Simulation summary

| crystal | space group | case | theory | remark | result |
|---|---|---|---|---|---|
| Mo3RbSe3 | P6_3/m, hexagonal | - | r2SCAN | - | G-modulus 19 GPa; Young modulus 48 GPa |
| calcium fluorosilicate | R-3, rhombohedral | - | an estimate of Ce³⁺'s light (PBEsol ΔSCF and a learned potential's force constants) | - | estimated Stokes shift of the Ce³⁺ emission 0.11 eV; estimated PL linewidth of each Ce(III) doublet component at T = 300 K 137 meV |
| Ba2SeO5 | I4mm | - | HSE06 | - | computed smallest direct gap 3.86 eV; computed SOC-corrected band gap 3.86 eV |
| CsHgSbSe3 | Cmc2_1, orthorhombic | (001) surface | r2SCAN | - | surface energy γ 0.15 J/m² |
| bismuth oxytelluride | I4/mmm, tetragonal | (100) surface | PET-MAD, on structures that it relaxed and DFT didn't | on (100), O next to Bi, H to Te | E_a(H2O(g) dissociative adsorption, MLIP//MLIP) 0.52 eV; energy barrier for H2O(ads) dissociation from a machine learning force field (MLFF), with structures optimised by the same model 1.30 eV; transition-state energy for H2O dissociation (MLIP energies and geometries) 0.518 eV; machine-learned force field (MLFF) energy of side-by-side H2O dissociation products at MLFF-optimized geometries 0.42 eV |
| triniobium aluminide | Cmcm, orthorhombic | (010) surface | r2SCAN | - | surface energy γ 2.18 J/m² |
| Ni4AlGe3 | Cm | - | r2SCAN | - | average energy of a set of vacancies 1.01 eV |
| Co7Fe | Im-3m, cubic | - | r2SCAN | - | volume per atom 11.1 Å^3/atom |
| Bi3In5 | I4/mcm, tetragonal | - | PBEsol | - | ΔH_f 0.02 eV per atom |
| Li5Ag4 | I4/mmm | - | r2SCAN | - | bulk modulus K 44 GPa |
| As4HgMgSi2 | I-4, tetragonal | cobalt dopant on a silicon site | r2SCAN, against HSE06's band edges | - | donor ionization energy 1.05 eV; acceptor ionization energy ΔE_A from the valence band edge 0.57 eV; distance of the deepest charge transition level from the closer band edge 0.60 eV; defect emission peak energy 0.78 eV; classical capture barrier 1.51 eV |
| MnNa2O8S2 | C2/c, monoclinic | (111) surface | r2SCAN+U+rVV10 | - | surface energy γ 0.51 J/m² |
| BiInS2 | Cmcm, orthorhombic | - | r2SCAN+rVV10 | - | G-modulus 14 GPa; Young modulus 39 GPa |
| TiMn6Ge6 | P6/mmm | - | r2SCAN | - | net magnetic moment μ 1.00 μ_B/atom |
| B3Be3F4NaO9Sr3 | R3m, rhombohedral | - | HSE06 | - | computed smallest direct gap 6.80 eV |
| Au2HfZn | Fm-3m, cubic | - | r2SCAN | - | volume per atom 17.4 Å^3/atom |